## fcc Au, +1.5% axial strain in the [001] direction
DFT-r2SCAN results
remark: doubtful: the k-mesh, or the interpolation on it, may be too coarse
energy relative to the unstrained structure: -0.240 meV per atom
uniaxial stress (tension positive): 0.203 GPa

## Pt8NiPd (P4/m), -1.6% biaxial strain in the (001) plane
EAM (force field) results
softest optical mode frequency at q = 0 (negative if unstable): 83.94 cm⁻¹

## BiCdKCl6 (P312)
r2SCAN+SOC results
remark: doubtful
hole conductivity effective mass (directional harmonic mean): 5.605 m_e

## PtLi2Sb (F-43m)
SCAN results
atomic volume: 15.2 Å3/atom

## Zr2PtPd (Amm2)
DFT-r2SCAN results
formation energy per atom: -0.96 eV per atom

## InKO2 (R3m)
mTASK results
calculated band gap: 4.40 eV

## Ti2ZrHfN4 (Pmm2)
DFT-HSE06 results
density of states within about 0.2 eV of the Fermi energy: 0.197 states/eV per atom

## Zn2CdMgTe2S2 (P2)
DFT-HSE06 results
remark: doubtful: it includes the strain energy of another functional's geometry
ΔE_mix vs. P-42m MgCdZn2S4 and P-42m MgCdZn2Te4: 53.11 meV per atom

## BaLi2Se2 (I4/mmm)
DFT-HSE06 results
formation energy per atom: -1.72 eV per atom

## VAg3Te4 (P-43m)
RS-DDH results
calculated band gap: 1.36 eV

## InV2N (R-3m)
DFT-r2SCAN results
remark: without LO-TO splitting
ω_max(Γ): 612 cm⁻¹

## Sb4AlN5 (I-4m2)
DFT-HSE06 results
formation energy per atom: 0.59 eV per atom

## Nb2Zr3MoN6 (P-6m2)
DFT-PBEsol results
B_0: 301 GPa

## ZnHg2CdTe4 (Pmm2)
r2SCAN+rVV10+SOC results
formation energy per atom: -0.34 eV per atom

## PdRbKO2 (C2/m)
TM results
formation energy per atom: -1.09 eV per atom

## HPbOI (C2/m)
optPBE-vdW results
atomic volume: 22.8 Å3/atom
measured: HPbOI (Pnma): volume 21.56 Å³/atom (diffraction)

## Sn2In (Pnnm)
rev-vdW-DF2 results
remark: doubtful: it includes the strain energy of another functional's geometry
formation energy per atom: 0.17 eV per atom

## CrCu2S4 (P-42m), under biaxial strain of -1% in the (001) plane
DFT-HSE06 results
calculated band gap: 1.12 eV

## WCdN2 (P63mc)
DFT-HSE06 results
softest optical mode frequency at q = 0 (negative if unstable): 32.90 cm⁻¹

## Hg4Mg2Se5S (Cm)
SevenNet-l3i5 (machine-learned potential) results
remark: without LO-TO splitting
ω_max(Γ): 311 cm⁻¹

## Na2InGaS4 (I-4), on the lattice of Na2InGaSe4
DFT-PBEsol results
softest optical mode frequency at q = 0 (negative if unstable): 69.60 cm⁻¹
ε_∞ (isotropic average): 4.634
directionally averaged long-wavelength refractive index: 2.153
birefringence (n_e − n_o): 0.028

## In2Ga3AlP6 (P3m1)
DFT (LDA) results
calculated band gap: 0.67 eV

## BiLaNa2S4 (P2/m)
MS2 results
atomic volume: 24.3 Å3/atom

## Ga2YGe2 (P-3m1)
DFT-PBEsol results
density of states within about 0.2 eV of the Fermi energy: 0.270 states/eV per atom
unscreened plasma energy averaged over polarisation directions: 4.995 eV
bare in-plane plasma frequency ω_p,ab: 5.611 eV
ħω_p,c: 3.445 eV
product of resistivity and electron mean free path, averaged over directions: 18.46 10⁻¹⁶ Ω m²
ρ_0λ within the basal plane: 14.86 10⁻¹⁶ Ω m²

## Mg4S2SeTe (Cm)
MS0 results
hole conductivity effective mass (directional harmonic mean): 0.444 m_e

## TaNb3As4P4 (P1)
DFT-HSE06 results
calculated band gap: 0.00 eV

## B11 TiAg (P4/nmm), +1.2% shear strain between [100] and [001]
EAM (force field) results
energy relative to the unstrained structure: 0.394 meV per atom
shear component of the stress tensor: 0.569 GPa

## Na2MnSnS4 (I-4), +3% biaxial strain in the (001) plane
DFT-HSE06 results
ε_⊥ (normal to the (001) plane): -6.270 %

## ZnCu2SiS4 (Pmn21)
SevenNet-l3i5 (machine-learned potential) results
atomic volume: 18.3 Å3/atom
measured: volume 18.26 Å³/atom (296 K, diffraction)

## PtNi3N (Pm-3m)
DFT-r2SCAN results
density of states within about 0.2 eV of the Fermi energy: 1.254 states/eV per atom

## InCd2AgSe4 (I-42m)
DFT-PBEsol results
remark: doubtful: the gap is so narrow that the bands may be inverted
hole conductivity effective mass (directional harmonic mean): 0.083 m_e

## CuAu2AgIn (P3m1)
DFT-HSE06 results
remark: without LO-TO splitting
ω_max(Γ): 180 cm⁻¹